Computed values

At the MACE-MPA-0 (machine-learned potential) level, orthorhombic H2HgSnO4 (space group Pmc21, orthorhombic) shows a volume per atom of 11.5 Å³/atom. At the PBE level, trigonal Ga3In3N4As2 (space group P3m1, trigonal) (-1% isotropic strain within the (10-10) plane) shows a volume per atom of 17.4 Å³/atom. At the LDA level, orthorhombic CuAg2Co (space group Pmm2, orthorhombic) (at 6 GPa) shows a volume per atom of 13.2 Å³/atom. According to PET-MAD-S 1.6 (machine-learned potential), B2 TlMg (space group Pm-3m, cubic) has a volume per atom of 24.0 Å³/atom. As measured, TlMg (Pm-3m) has a volume of 23.88 Å³/atom (diffraction).